Computed values

* Mg4Co in I4/m, #87: WC min. optical phonon freq. at Γ (imag. as negative) 160.8 cm^-1
* YScGe2O7 in C2, #5, (001) in-plane biaxial strain of -1.6%: HSE06 hybrid DFT a 6.685 Å, length of lattice vector b 8.719 Å, unit-cell parameter c 4.969 Å, mass per unit volume 4.572 g cm⁻³, mean NN distance 1.815 Å, minimum distance from O to its nearest neighbors 1.740 Å
* CdV2O4 in Fd-3m: r2SCAN meta-GGA (remark: not the ground state) maximum spin magnetic moment on a single atom 1.664 Bohr magnetons; vs experimental value: CdV2O4 (I41/amd): ordered moment = 1.19 μB (powder, for V)
* Nb in Im-3m, -0.75% uniaxial strain along [001]: HSE03+SOC density of states within about 0.2 eV of the Fermi energy 1.338 states/eV per atom, average Fermi velocity 6.291 10⁵ m/s
* YSbSe in I4/mmm, #139: GGA-PBEsol incompressibility 75 GPa
* SrMg2Bi2 in Fmmm, #69: HSE06 hybrid DFT calculated E_g 0.45 eV
* LiPd2Au9 in P-3m1, #164: r2SCAN+rVV10 density of states within about 0.4 eV of the Fermi energy 0.307 states/eV per atom
* Mg2SnZnO4 in Pmm2: SCAN0 calculated direct gap E_g,dir 3.524 eV
* FrLuSe2 in P6_3/mmc, #194: PET-MAD-S 1.6 (machine-learned potential) ΔE_f -1.83 eV/atom
* TiIrCoAl in F-43m, #216: PET-OMat-S (machine-learned potential) speed of sound (longitudinal, polycrystalline) 5.390 km s⁻¹, polycrystalline transverse sound velocity 2.689 km s⁻¹, θ_D from the mean sound velocity 376.1 K
* ZrCu4Sn in F-43m: MACE-MPA-0 (machine-learned potential) atomic volume 15.0 A^3/atom
* wurtzite cadmium(II) telluride in P6_3mc, #186, (11-20) in-plane biaxial strain of +3%, no out-of-plane cell relaxation: PBEsol+D3(BJ) E_strained − E_unstrained 18.55 meV atom⁻¹, mean in-plane stress σ_∥ (positive = tensile) 2.763 GPa
* Ti4Bi2Sb5As in Amm2, #38, (010) in-plane biaxial strain of -2.4%: r2SCAN+D3(BJ)-ATM atomic volume 20.7 A^3/atom
* Pd3PtPb4 in Pm, #6, with the lattice vectors of Pd3PtSn4: r2SCAN meta-GGA density of states within about 0.2 eV of the Fermi energy 0.281 states/eV per atom
* SrNiBr6 in R-3m, #166: GGA-PBEsol density of states within about 0.2 eV of the Fermi energy 0.287 states/eV per atom, isotropic shear modulus μ (Hill approximation) 9.21 GPa, E_Hill 23.31 GPa, elastic stiffness constant C11 18.05 GPa, elastic stiffness constant C12 7.86 GPa, elastic stiffness constant C13 19.70 GPa
* YZrInGa in F-43m: SOGGA (remark: without LO-TO splitting) ω_max(Γ) 176 cm^-1
* MoNi3 in R-3m, #166: EAM (force field) atomic volume 12.4 A^3/atom; vs experimental value: MoNi3 (Pmmn): volume = 11.90 Å³/atom (diffraction)
* CaIrRuSn2 in I-4m2, #119: GGA-PBEsol (remark: without LO-TO splitting) ω_max(Γ) 241 cm^-1
* CsAcSe2 in P6_3/mmc, #194, (11-20) in-plane biaxial strain of +1.6%, no out-of-plane cell relaxation: PBE0 calculated E_g 3.99 eV
* GeO in P213: TASK calculated direct gap E_g,dir 3.829 eV
* NiPt in R-3m, #166, (10-10) in-plane biaxial strain of +2.25%: PBEsol+DMFT highest long-lived on-site d-electron moment in the paramagnetic (PM) phase 0.575 Bohr magnetons, largest equal-time local magnetic moment of any d shell 1.064 Bohr magnetons, quasiparticle mass enhancement 2.497
* TiNbMoCu in F-43m, #216, (001) in-plane biaxial strain of -0.5%: GGA-PBEsol min. optical phonon freq. at Γ (imag. as negative) 171.1 cm^-1
* TaW3 in P4/mmm, #123: r2SCAN meta-GGA electron-phonon resistivity at 300 K 4.1 μΩ·cm
* TaNbW6 in P4/mmm: LAK (remark: doubtful: the k-mesh, or the interpolation on it, may be too coarse) density of states within about 0.2 eV of the Fermi energy 0.351 states/eV per atom
* B2 CoGa, applied [001]–[110] shear of +2.25%: AM05 (remark: without LO-TO splitting) ω_max(Γ) 264 cm^-1
* CaF2-type platinum dialuminide, applied [001]–[110] shear of +2.25%: r2SCAN meta-GGA min. optical phonon freq. at Γ (imag. as negative) 234.1 cm^-1
* Mg2CdZnS4 in P-4m2, #115: DFT-LDA atomic volume 21.9 A^3/atom
* NaCl2 in I4/mmm, #139: r2SCAN meta-GGA mass per unit volume 1.906 g cm⁻³, mean NN distance 2.523 Å, a 3.909 Å, unit-cell parameter c 21.41 Å, mean Na-site bond distance (CN = 9) 3.281 Å
* strontium trisulfide in Aea2, #41: PBEsol+D3 atomic volume 23.6 A^3/atom
* ScLuO3 in P-6m2, #187: r2SCAN+D3(BJ) calculated E_g 2.19 eV
* Ni6In2N in Fm-3m, #225: HSE06 hybrid DFT speed of sound (longitudinal, polycrystalline) 5.071 km s⁻¹, polycrystalline transverse sound velocity 2.458 km s⁻¹, θ_D from the mean sound velocity 360.2 K
* K2CaZnF6 in Fm-3m, #225: HSE06 hybrid DFT (remark: doubtful) hole effective mass m_h* harmonically averaged over directions 1.800 m₀